Simulation summary

| compound | symmetry | system | theory | remark | result | measured |
|---|---|---|---|---|---|---|
| tetragonal Gd-Ni-Pb compound Gd2Ni2Pb | No. 127 | - | r2SCAN | - | magnetic moment 2.89 μB/atom | - |
| Cu2TlSb2 | I4/mmm | - | r2SCAN | - | magnetic moment 0.00 μB/atom | - |
| rhombohedral lead magnesium titanium oxide PbMgTi2O6 | No. 148 | - | r2SCAN+rVV10 | - | formation energy from the elements -2.91 eV/atom | - |
| orthorhombic potassium cobalt selenide KCo3Se3 | No. 71 | - | r2SCAN | the magnetic order is undecided | magnetic moment 0.00 μB/atom | - |
| MnHg8O | C2/m | - | r2SCAN | - | average volume per atom 24.2 Å3/atom | - |
| orthorhombic sodium bismuth hafnium oxide NaBiHf2O6 | No. 44 | - | HSE06 | - | calculated Eg^dir 4.61 eV; volumetric mass density 8.60 g/cm^3; decomposition energy (negative if stable) 40 meV per atom | - |
| double perovskite Ba2MgTeO6 | - | - | r2SCAN | - | average volume per atom 13.5 Å3/atom | - |
| monoclinic silver mercury sulfide Ag2HgS2 | No. 12 | - | r2SCAN+D4 | - | formation energy from the elements -0.17 eV/atom | - |
| orthorhombic cesium selenide | No. 43 | - | r2SCAN+rVV10 | - | volumetric mass density 4.15 g/cm^3; decomposition energy (negative if stable) 78 meV per atom; cohesive energy 2.66 eV/atom | Cs2Se (phase not stated): density 4.39 g/cm³ (pycnometric), cohesive energy 2.85 eV per atom (heats of formation) |
| orthorhombic Ca3LuGeSi5 | No. 38 | - | PBE | - | volumetric mass density 4.01 g/cm^3; decomposition energy (negative if stable) 42 meV per atom; cohesive energy 4.12 eV/atom; density of states at the Fermi level 0.39 per eV per atom | - |
| monoclinic Mg2H3(BH4) | No. 5 | - | HSE06 | - | average volume per atom 12.6 Å3/atom | - |
| orthorhombic calcium manganese iron oxide Ca2MnFeO5 | No. 46 | - | r2SCAN+U | - | largest atomic magnetic moment 3.67 Bohr magnetons; saturation magnetization 0.00 T; ferromagnetic stabilization energy relative to the lowest competing magnetic order -113 meV per magnetic atom | - |
| trigonal copper(I) iodide | No. 156 | - | r2SCAN+rVV10 | - | calculated VBM–CBM gap 2.09 eV | CuI (F-43m): band gap 3.0 eV (approximate) |
| orthorhombic strontium indium gallium oxide SrInGaO4 | No. 62 | - | r2SCAN | - | calculated Eg^dir 2.96 eV | - |
| cubic Ti-Re-Al compound TiRe2Al | No. 225 | - | r2SCAN | - | bulk modulus 237 GPa | - |
| VMn2Rh | Fm-3m | - | PBE | - | largest atomic magnetic moment 2.88 Bohr magnetons; saturation magnetization 0.91 T; absolute value of the spin polarization at EF 43 % | - |
| tetragonal potassium uranium oxide K2U3O9 | No. 99 | - | r2SCAN | - | magnetic moment 0.00 μB/atom | - |
| tetragonal yttrium palladium silicide YPdSi | No. 129 | - | r2SCAN | - | volumetric mass density 6.34 g/cm^3; cohesive energy 5.19 eV/atom; density of states at the Fermi level 1.031 per eV per atom | - |
| Cs5V2Sb2As2 | C2/m | - | r2SCAN+rVV10 | the magnetic order is undecided | magnetic moment 0.27 μB/atom | - |
| D03 Fe3Ni | - | - | PBE | - | volumetric mass density 8.05 g/cm^3; decomposition energy (negative if stable) 65 meV per atom; cohesive energy 4.84 eV/atom; density of states at the Fermi level 1.14 per eV per atom | - |
| K2Mn3V8O17 | C2 | - | r2SCAN+U | the magnetic order is undecided | magnetic moment 0.43 μB/atom | - |
| Mn2FeF6 | C2/m | - | PBE | - | volumetric mass density 4.00 g/cm^3; decomposition energy (negative if stable) 61 meV per atom; cohesive energy 4.33 eV/atom | - |
| MnFeB | P4/mbm | no spin | r2SCAN | - | volumetric mass density 7.99 g/cm^3; cohesive energy 4.68 eV/atom; density of states at the Fermi level 1.29 per eV per atom | - |
| monoclinic lithium cobalt silicate | No. 8 | - | r2SCAN+U | - | formation energy from the elements -2.42 eV/atom | - |
| TlTiSe2 | R3m | - | r2SCAN+rVV10 | - | formation energy from the elements -1.03 eV/atom | - |
| tetragonal cesium cadmium chloride Cs3CdCl5 | No. 140 | - | PBE | - | volumetric mass density 3.30 g/cm^3; decomposition energy (negative if stable) 3 meV per atom; cohesive energy 2.87 eV/atom | - |
| Rb2TlInF6 | Fm-3m | - | HSE06 | - | formation energy from the elements -2.58 eV/atom | - |
| cubic double perovskite Sr2AlSbO6 | - | - | r2SCANh | - | formation energy from the elements -2.80 eV/atom | - |
| hexagonal Er-Mg compound ErMg2 | No. 194 | - | PBE | - | modulus of rigidity 24 GPa; Young's modulus 60 GPa | - |
| Ru5Si3 | Pbam | - | r2SCAN | - | formation energy from the elements -0.46 eV/atom | - |
| tetragonal NaAl2PS6 | No. 140 | - | r2SCAN | - | volumetric mass density 1.95 g/cm^3; cohesive energy 3.92 eV/atom | - |
| K2PtI6 | P4/mnc | - | HSE06 | - | calculated VBM–CBM gap 1.45 eV | band gap 1.36 eV (powder) |